DFT results

HSE06 gives Hf$_7$ZrO$_{16}$ [I$\bar{4}$m2] a calculated band gap with spin-orbit coupling of 6.23 eV.
HSE06 gives Zn$_8$Te$_7$Se [P$\bar{4}$2m] a calculated band gap with spin-orbit coupling of 1.92 eV.
r2SCAN's bands with HSE06's correction to the gap (with spin-orbit coupling) predicts that La$_3$GaO$_6$ [Cmc2$_1$] (temperature: 900, carriers: electrons, doping: 19) has a calculated band gap with spin-orbit coupling of 5.47 eV.
G0W0@r2SCAN (with r2SCAN's spin-orbit coupling added) predicts that In2TeSe [R3m] (gap: G0W0, wavelength: 589, thickness: 500) has a calculated band gap with spin-orbit coupling of 0.96 eV and a calculated excess of the least direct gap over the band gap with spin-orbit coupling of 0.01 eV.
r2SCANh predicts that Hf$_7$TiO$_{16}$ [P1] has a calculated band gap with spin-orbit coupling of 4.42 eV, a density of 9.83 g/cm³ and an energy above competing phases of 39 meV/atom.
derived from HSE06+D3 and from r2SCAN's bands fitted to HSE06's (with spin-orbit coupling) gives ZrSe$_2$ [P$\bar{3}$m1] a calculated band gap with spin-orbit coupling of 0.42 eV. In the lab, ZrSe2 (P-3m1) shows a band gap of 1.12 eV (single crystal, optical absorption).
r2SCAN's bands with HSE06's correction to the gap (with spin-orbit coupling) gives aragonite-type LaBO$_3$ (temperature: 600, carriers: electrons, doping: 19) a calculated band gap with spin-orbit coupling of 6.67 eV.
HSE06 predicts that Ti$_9$GeO$_{20}$ [C2/m] has a calculated band gap with spin-orbit coupling of 3.36 eV.